Within DFT-PBEsol, Zr₃GeP (Cmcm) is found to have a calculated band gap of 0.00 eV.

rutile tin dioxide (+2.25% shear strain between [110] and [001]) was studied in DD-r²SCANH, where its calculated band gap equals 3.84 eV. As measured, unstrained SnO2 (P42/mnm) has an optical gap of 3.63 eV (powder, diffuse reflectance).

BiSbSe3 (Cc) was studied in revTPSS, where its calculated band gap equals 0.36 eV.

copper aluminum ditelluride (CuAlTe₂) (Pmn2₁) was studied in DFT-PBEsol, where its calculated band gap equals 0.17 eV. Experimentally, CuAlTe2 (I-42d) has a band gap of 2.06 eV (approximate).

Within r²SCAN+D3(BJ), Sc₂Te₂ClBr (Cm) is found to have a calculated band gap of 1.79 eV.

Within DFT-r2SCAN, Ge3SiC (Ima2) is found to have a calculated band gap of 0.00 eV.

Within HSE06+D3, CO (Pnma) (at 1 GPa) is found to have a calculated band gap of 7.07 eV.

Within DFT-r2SCAN, Mo₂IrAg₂Pt₃ (Pmm2) (-3% uniaxial strain along [001]) is found to have a calculated band gap of 0.00 eV.